DFT results

A 2D sheet of TiSSe (uniaxial strain ε_yy = +1.2%, y in-plane and ⊥ shortest lattice vector) was studied in r²SCAN, where its resulting in-plane strain in the transverse direction equals -0.236 %.
Within GGA-PBEsol, a 2D sheet of gallium monoselenide is found to have an electron affinity (EA) of 3.75 eV.
Within GGA-PBEsol, monoclinic YSc6N7 in #12 (+2% (010) biaxial strain) is found to have a volume per atom of 12.0 Å3/atom.
titanium(III) nitride (+2% strain applied along the [001] axis) was studied in PET-OMat-S (machine-learned potential) (remark: without LO-TO splitting), where its maximum zone-center phonon frequency (no LO-TO splitting) equals 496 cm-1.
Within HSE, orthorhombic SiPI in #46 is found to have a calculated electronic band gap of 0.70 eV.
rhombohedral InGaS3 in #148 (+0.75% strain applied along the [0001] axis) was studied in GGA-PBE, where its ΔE vs. the undeformed cell equals 0.368 meV/atom and its uniaxial stress (tension positive) equals 0.760 GPa.
trigonal EuSnN2 in #156 (-0.8% (0001) biaxial strain) was studied in GGA-PBE, where its lattice strain Δd/d_0 of the (0001) planes equals 1.011 %.
Within PBEsol+SOC, antifluorite Na2Se in Fm-3m (-1% biaxial strain in the (110) plane) is found to have a harmonic average of the effective mass of holes over crystal directions of 0.761 m_e.
tetragonal Sr2RuSnO6 in #87 (+0.8% strain applied along the [001] axis) was studied in GGA-PBEsol, where its DOS near E_F (about ±0.2 eV) equals 0.466 states/eV per atom, its spin polarisation near the Fermi level equals -99.02 % and its maximum local spin moment equals 1.359 μ_B.
trigonal copper indium selenide in #156 was studied in PET-MAD-S 1.6 (machine-learned potential), where its lowest ω_opt(Γ) (< 0 if imaginary) equals 33.11 cm-1.
Within PBE+D3, AuAlBr4 in R-3m is found to have a DOS near E_F (about ±0.2 eV) of 1.004 states/eV per atom.
Within LDA, orthorhombic RbPbI2Br in #47 (at p = 8 GPa) is found to have a volume per atom of 32.0 Å3/atom.
Within GGA-PBEsol, CrF2 in P21/c (remark: doubtful) is found to have a harmonic average of the effective mass of holes over crystal directions of 6.229 m_e.
orthorhombic Sr3Ni2O5 in #71 (-2.4% (100) biaxial strain) was studied in rigid-ion Morse (force field) (remark: doubtful: it relaxed to a cell whose proportions differ from the given one's by over 8%), where its ΔE vs. the undeformed cell equals 16.29 meV/atom and its average in-plane stress (σ_xx + σ_yy)/2 (tensile > 0) equals -7.817 GPa.
Pt2Si in I4/mmm was studied in r²SCAN, where its volume per atom equals 15.5 Å3/atom. In the lab, Pt2Si (I4/mmm) shows a volume of 15.49 Å³/atom (diffraction).
Within GGA-PBE, tetragonal Cd2TeSe in #115 (-1.5% (001) biaxial strain) is found to have a calculated lowest direct band-gap energy E_dir of 0.394 eV.
A 2D sheet of Ge2SbAlS5 (biaxially strained in plane by +1.6%) was studied in SevenNet-l3i5 (machine-learned potential), where its ΔE vs. the undeformed cell equals 2.316 meV/atom and its average in-plane stress (tensile positive) equals 1.795 N/m.
Within revPBE, trigonal MgCd3S2Se2 in #156 is found to have a calculated lowest direct band-gap energy E_dir of 1.027 eV.
Within r²SCAN, rhombohedral La2ZnVO6 in #148 is found to have a maximum local spin moment of 0.950 μ_B.
Within LAK, monoclinic ZrTiSiGe in #6 is found to have a formation enthalpy of -0.69 eV atom⁻¹.
Within r²SCAN, hexagonal Cu3Sn in #194 is found to have a lowest ω_opt(Γ) (< 0 if imaginary) of 85.55 cm-1.
Within GGA-PBE, a 2D sheet of CoNiO4 (+1% uniaxial strain along the shortest lattice vector) is found to have a DOS near E_F (about ±0.2 eV) of 0.423 states/eV per atom, a spin polarisation near the Fermi level of -93.44 % and a maximum local spin moment of 0.761 μ_B.
cubic NbAl2 in #225 was studied in revPBE, where its volume per atom equals 20.7 Å3/atom.
tetragonal VTiCN in #123 was studied in GFN1-xTB (tight binding), where its lowest ω_opt(Γ) (< 0 if imaginary) equals 234.7 cm-1.